caesium hexachloroplumbate(IV) (Cs₂PbCl₆) (P-3m1, trigonal) was studied in optB86b-vdW, where its mean atomic volume equals 31 Å3/atom. Measurements on Cs2PbCl6 (Fm-3m) find a volume of 31.38 Å³/atom (diffraction).